First-principles data

Compound & Symmetry & System & Functional & Remark & Result & lab value \\
\hline
AgZn2GaS2Se2 & Cm, No. 8 & - & LMBJ & doubtful & hole effective mass mh* harmonically averaged over directions 0.948 m₀ & - \\
W3Mo2N5 & Cm, No. 8 & under biaxial strain of -0.5% in the (001) plane & DFT-PBEsol & - & near-Fermi-level density of states (DOS, window half-width ≈ 0.2 eV) 0.512 states/eV per atom; E_strained − E_unstrained 1.167 meV atom⁻¹; mean in-plane stress (negative in compression) -3.442 GPa & - \\
NbGaF3 & Pm-3m, No. 221 & - & hybrid DFT (HSE06) & doubtful: it includes the strain energy of another functional's geometry & formation energy from the elements -1.54 eV per atom & - \\
Pb4SbAsBr2 & I-4m2, No. 119 & - & DFT (r2SCAN) & - & formation energy from the elements -0.46 eV per atom & - \\
Ga2SiGeO6 & P31m, No. 157 & under 9 GPa & hybrid DFT (HSE06) & - & calculated lowest direct bandgap 5.371 eV; hole effective mass mh* harmonically averaged over directions 0.906 m₀ & - \\
HfTa2TiO8 & P2/m, No. 10 & under 7.5 GPa & PBEsol+SOC & - & near-Fermi-level density of states (DOS, window half-width ≈ 0.4 eV) 0.414 states/eV per atom; largest on-site spin moment 0.750 μ_B; largest orbital moment magnitude on any atom 0.043 μ_B & - \\
CsPbCO3F & P-6m2 & - & hybrid DFT (HSE06) & - & cell volume per atom 18.3 Å^3/atom & volume = 18.35 Å³/atom (293 K, diffraction) \\
NiGe & C2/m, No. 12 & under biaxial strain of +1% in the (001) plane & DFT (r2SCAN) & - & cell volume per atom 13.4 Å^3/atom & unstrained NiGe (Pnma): volume = 13.40 Å³/atom (diffraction) \\
CuCrCl3Br & P1, No. 1 & - & r2SCANh & not the ground state & largest on-site spin moment 2.973 μ_B & - \\
AgRhSi2 & P2_1/m, No. 11 & - & DFT-PBEsol & - & formation energy from the elements -0.30 eV per atom & - \\
VCo2Si & Fm-3m, No. 225 & - & DFT (r2SCAN) & - & magnetization M 0.75 Bohr magnetons per atom & - \\
CdIn2S4 & R3m, No. 160 & - & CAM-B3LYP & - & calculated bandgap energy 3.20 eV & CdIn2S4 (spinel, Fd-3m): band gap = 2.28 eV (300 K, indirect, allowed, optical) \\
HgMnSeTe & P-4m2, No. 115 & - & PBEsol+SOC & not the ground state & near-Fermi-level density of states (DOS, window half-width ≈ 0.2 eV) 0.096 states/eV per atom; largest on-site spin moment 4.289 μ_B; largest orbital moment magnitude on any atom 0.030 μ_B & - \\
BaGe2Te3 & P-3m1, No. 164 & using the BaSn2Te3 cell parameters & hybrid DFT (HSE06) & - & calculated lowest direct bandgap 1.475 eV & - \\
SrLaLiSTe2 & Cmcm, No. 63 & - & BLYP & doubtful: it includes the strain energy of another functional's geometry & formation energy from the elements -1.75 eV per atom & - \\
IrRhZnGa & F-43m, No. 216 & - & DFT-PBEsol & - & lattice constant a 5.982 angstrom; mass density 13.35 g cm⁻³; mean nearest-neighbor separation 2.590 angstrom & - \\
SbCr2AlO6 & R3, No. 146 & - & hybrid DFT (HSE06) & - & cell volume per atom 10.5 Å^3/atom & - \\
CaC4O4 & I4_1/amd, No. 141 & [100] axis strained uniaxially by -0.8% & PBEsol+D3(BJ) & - & calculated bandgap energy 3.90 eV & - \\
CoNiFeCu & Pmm2, No. 25 & under biaxial strain of +1.5% in the (001) plane & EAM (force field) & - & E_strained − E_unstrained 3.536 meV atom⁻¹; mean in-plane stress (negative in compression) 3.247 GPa & - \\
Nb4ZrFe5 & P4/mmm & at 6 GPa & WC & - & magnetization M 0.41 Bohr magnetons per atom & - \\
C12H11Cl3CoN6 & P-1, No. 2 & under 2 GPa & DFT (LDA) & - & magnetization M 0.09 Bohr magnetons per atom & - \\
MoAu3Te4 & P-43m, No. 215 & - & MACE-MPA-0 (machine-learned potential) & - & bulk elastic modulus 21 GPa & - \\
CdZn3Se2Te2 & R3m, No. 160 & - & DFT (LDA) & doubtful: it includes the strain energy of another functional's geometry & formation energy from the elements -0.23 eV per atom & - \\
CdSnO2 & Imma, No. 74 & - & HSEsol & - & calculated bandgap energy 1.29 eV & - \\
Ir2Ni4Sn2C & P4/mmm, No. 123 & - & MACE-MPA-0 (machine-learned potential) & - & G_VRH 53.92 GPa; aggregate Young's modulus Y (VRH) 147.6 GPa; C11 284.3 GPa; C12 140.4 GPa; C13 154.3 GPa; C33 224.4 GPa & - \\
Mo2Co5Rh & Amm2, No. 38 & - & hybrid DFT (HSE06) & - & near-Fermi-level density of states (DOS, window half-width ≈ 0.2 eV) 0.439 states/eV per atom; near-EF spin polarization 26.81 %; largest on-site spin moment 1.708 μ_B & - \\
Ge2Bi2S5 & P-3m1 & -1.2% biaxial strain in the (0001) plane & DFT (LDA) & - & E_strained − E_unstrained 2.450 meV atom⁻¹; mean in-plane stress (negative in compression) -1.433 GPa & - \\
CaAgBr4 & I4/mcm & - & DFT (r2SCAN) & - & mass density 4.457 g cm⁻³; mean nearest-neighbor separation 2.679 angstrom; lattice constant a 7.221 angstrom; unit-cell parameter c 13.36 angstrom; mean distance between the Br site and its first-shell neighbors 2.604 angstrom & - \\
Zr3Ga2 & P4/mbm & - & vdW-DF3-opt2 & - & near-Fermi-level density of states (DOS, window half-width ≈ 0.2 eV) 1.100 states/eV per atom & - \\
Ba2Pt & R-3m & - & hybrid DFT (HSE06) & doubtful: it includes the strain energy of another functional's geometry & formation energy from the elements -0.71 eV per atom & - \\
PdSnS & Pca2_1, No. 29 & - & PET-OMat-S (machine-learned potential) & - & G_VRH 24.04 GPa; aggregate Young's modulus Y (VRH) 66.42 GPa; VRH Poisson's ratio 0.382; longitudinal wave speed cL in a polycrystal 4.194 km s⁻¹; speed of sound (shear waves, polycrystal) 1.835 km s⁻¹; elastic Debye temperature θD 227.5 K & - \\
PrAgAl3 & I4mm, No. 107 & under biaxial strain of +1.5% in the (100) plane & PBEsol+U & - & near-Fermi-level density of states (DOS, window half-width ≈ 0.2 eV) 0.244 states/eV per atom; near-EF spin polarization -5.01 %; largest on-site spin moment 1.928 μ_B & - \\